r2SCAN + spin-orbit coupling run on BaAgScS3 [Cmcm] finished: band gap E_g including spin-orbit coupling (r2SCAN) = 1.54 eV
r2SCAN + spin-orbit coupling run on Sr2InSbO6 [C2/m] finished: band gap E_g including spin-orbit coupling (r2SCAN) = 2.58 eV; vs expt.: Sr2InSbO6 (P21/c): band gap = 4.2 eV (powder, diffuse reflectance)
r2SCAN + spin-orbit coupling run on Ba8CaB6N12 [Pm-3m] finished: band gap E_g including spin-orbit coupling (r2SCAN) = 2.57 eV
r2SCAN + spin-orbit coupling run on MgInF3 [Pm-3m] finished: band gap E_g including spin-orbit coupling (r2SCAN) = 3.13 eV
r2SCAN + spin-orbit coupling run on Rb2SiBr6 [Fm-3m] finished: band gap E_g including spin-orbit coupling (r2SCAN) = 1.75 eV
r2SCAN + spin-orbit coupling run on RbLi2PSe4 [I-42m] finished: band gap E_g including spin-orbit coupling (r2SCAN) = 1.79 eV
r2SCAN + spin-orbit coupling run on Ba4La2Ti3Nb2O18 [R-3m] finished: band gap E_g including spin-orbit coupling (r2SCAN) = 2.74 eV
r2SCAN + spin-orbit coupling run on titanium pyroarsenate [P2_1/c] finished: band gap E_g including spin-orbit coupling (r2SCAN) = 3.44 eV
r2SCAN + spin-orbit coupling run on C11H15BO3 [P-1] finished: band gap E_g including spin-orbit coupling (r2SCAN) = 3.28 eV
r2SCAN + spin-orbit coupling run on Li2TaNbRu2Ge2 [P-4m2] finished: band gap E_g including spin-orbit coupling (r2SCAN) = 0.63 eV
r2SCAN + spin-orbit coupling run on C11H11BrO2S [P-1] finished: band gap E_g including spin-orbit coupling (r2SCAN) = 3.95 eV
r2SCAN + spin-orbit coupling run on rubidium lead bromide [Pnma] finished: band gap E_g including spin-orbit coupling (r2SCAN) = 2.68 eV
r2SCAN + spin-orbit coupling run on AuScTe2 [P-42_1m] finished: band gap E_g including spin-orbit coupling (r2SCAN) = 0.17 eV
r2SCAN + spin-orbit coupling run on ordered In0.5Ga0.5F2 [Cmcm] finished: band gap E_g including spin-orbit coupling (r2SCAN) = 2.97 eV
r2SCAN + spin-orbit coupling run on C14H12Fe2N2O6 [P2_1/c] finished: band gap E_g including spin-orbit coupling (r2SCAN) = 2.55 eV
r2SCAN + spin-orbit coupling run on Li6NBr2Cl [I4/m] finished: band gap E_g including spin-orbit coupling (r2SCAN) = 2.90 eV